DFT results

Q: What does rSCAN give for ordered BeSe$_{0.5}$S$_{0.5}$ in #115?
A: The formation energy per atom is -1.09 eV per atom.

Task: estimate the DFT (PBEsol) result for Zr5W3 in P4/mmm.
Answer: formation energy per atom 0.16 eV per atom

Q: What does DFT (PBEsol) give for Fe1 Se3 U1 in #63?
A: The formation energy per atom is -0.70 eV per atom.

Task: estimate the DFT-LDA result for Ge1 Ir1 in #216.
Answer: formation energy per atom 0.28 eV per atom
In experiments on Ge1 Ir1 (Pnma), the formation enthalpy is -66.2 kJ/mol (by direct synthesis calorimetry).

Q: What does hybrid DFT (HSE06) give for Ca2In in Cmc21 (remark: doubtful: it includes the strain energy of another functional's geometry)?
A: The formation energy per atom is -0.28 eV per atom.

Q: What does DFT (r2SCAN) give for Mg2 Pb1 S3 in #164?
A: The formation energy per atom is -1.29 eV per atom.

Q: What does BLYP give for Hg2 Pb1 Te3 in #164?
A: The formation energy per atom is -0.29 eV per atom.

Q: What does DFT (PBEsol) give for BaSn2O3 in C2/c?
A: The formation energy per atom is -1.90 eV per atom.